TlBr (Cmcm) was studied in DFT-r2SCAN, where its least direct gap in r2SCAN, from whose bands the model starts equals 2.44 eV. When TlBr (CsCl structure, Pm-3m) is measured, the smallest direct gap is 3.02 eV (4.2 K, X6+ to X6-).
Within DFT-r2SCAN, GaTeCl (P1, triclinic) is found to have a least direct gap in r2SCAN, from whose bands the model starts of 3.01 eV.
Ge2ICl7 (Cm, monoclinic) was studied in DFT-r2SCAN, where its least direct gap in r2SCAN, from whose bands the model starts equals 3.14 eV.
Ca2SbH (Cmcm) was studied in DFT-r2SCAN, where its least direct gap in r2SCAN, from whose bands the model starts equals 1.54 eV.
Within DFT-r2SCAN, CuInGeSiAs4 (I-4, tetragonal) is found to have a least direct gap in r2SCAN, from whose bands the model starts of 0.45 eV.
Within DFT-r2SCAN, LiMgGa3As4 (P63mc) is found to have a least direct gap in r2SCAN, from whose bands the model starts of 1.05 eV.
Na4HgAs2 (R-3m, rhombohedral) was studied in DFT-r2SCAN, where its least direct gap in r2SCAN, from whose bands the model starts equals 1.15 eV.
LiCdAl3As4 (P63mc, hexagonal) was studied in DFT-r2SCAN, where its least direct gap in r2SCAN, from whose bands the model starts equals 1.86 eV.
Within DFT-r2SCAN, tetragonal CsAuCl3 perovskite (I4/mmm, tetragonal) is found to have a least direct gap in r2SCAN, from whose bands the model starts of 0.60 eV.
SrSnSe2 (C2/c, monoclinic) was studied in DFT-r2SCAN, where its least direct gap in r2SCAN, from whose bands the model starts equals 1.05 eV.
beta-Ga2Se3 was studied in DFT-r2SCAN, where its least direct gap in r2SCAN, from whose bands the model starts equals 1.66 eV. When it is measured, the band gap is 1.98 eV (β, 300 K, electrical).
Within DFT-r2SCAN, Ag2GeS3 (Cmc21, orthorhombic) is found to have a least direct gap in r2SCAN, from whose bands the model starts of 1.18 eV. When it is measured, the smallest direct gap is 2.13 eV (powder, UV-vis diffuse reflectance).